Q: What does rigid-ion Morse (force field) give for delafossite CuAlO<sub>2</sub> (R-3m, no. 166) (+1.6% biaxial strain in the (0001) plane)?
A: The ΔE vs. the undeformed cell is 5.868 meV/atom and the average in-plane normal stress (+ tensile, − compressive) is 5.769 GPa.

Q: What does r2SCAN meta-GGA give for HfTaMoC<sub>3</sub> (P-3m1, no. 164) (-1.5% uniaxial strain along [11-20])?
A: The volume is 11.2 Å³/atom.

Task: estimate the PET-MAD-S 1.6 (machine-learned potential) result for W<sub>8</sub>SiCN<sub>6</sub> (Fmm2, no. 42) (-3% uniaxial strain along [100], other dimensions held).
Answer: ΔE vs. the undeformed cell 18.99 meV/atom and σ (uniaxial, tension positive) -19.64 GPa

Task: estimate the MACE-MPA-0 (machine-learned potential) result for B1 LaN (+1.2% uniaxial strain along [001]).
Answer: volume 18.7 Å³/atom
As measured, unstrained LaN (Fm-3m) has a volume of 18.50 Å³/atom (diffraction).

Task: estimate the DFT (PBE) result for ordered ZnS<sub>0.5</sub>Te<sub>0.5</sub> (P3m1, no. 156) (at 1.5 GPa).
Answer: volume 24.1 Å³/atom

Q: What does DFT (PBEsol) give for PtCuAl<sub>2</sub> (P2/m, no. 10) (-3% biaxial strain in the (001) plane)?
A: The electronic density of states near the Fermi level (within about 0.2 eV) is 0.349 states/eV per atom, the mean Fermi velocity ⟨v<sub>F</sub>⟩ is 6.974 10⁵ m/s, the ΔE vs. the undeformed cell is 24.32 meV/atom and the average in-plane normal stress (+ tensile, − compressive) is -9.736 GPa.

Q: What does DFT (PBE) give for ScGa<sub>2</sub>AlO<sub>6</sub> (R3, no. 146) (-0.75% biaxial strain in the (0001) plane)?
A: The conduction-band effective mass is 0.39 mₑ.

Q: What does DFT (PBEsol) give for chalcopyrite AgGaSe<sub>2</sub> (I-42d, no. 122)?
A: The theoretical band gap is 0.23 eV.
Experiment gives it a band gap of 1.8 eV (chalcopyrite, 298 K, direct).

Task: estimate the DFT (PBE) result for ordered AlP<sub>0.4</sub>As<sub>0.6</sub> (R3m, no. 160).
Answer: heat of formation -0.54 eV per atom

Q: What does PET-MAD-S 1.6 (machine-learned potential) give for NbMoN<sub>2</sub> (P-3m1, no. 164)?
A: The volume is 10.4 Å³/atom.

Q: What does SevenNet-0 (machine-learned potential) give for CoNiSi<sub>4</sub> (P4/mmm, no. 123)?
A: The volume is 13.1 Å³/atom.

Q: What does PBE+D3(BJ) give for SbGaN2 (P3m1)?
A: The theoretical band gap is 0.00 eV.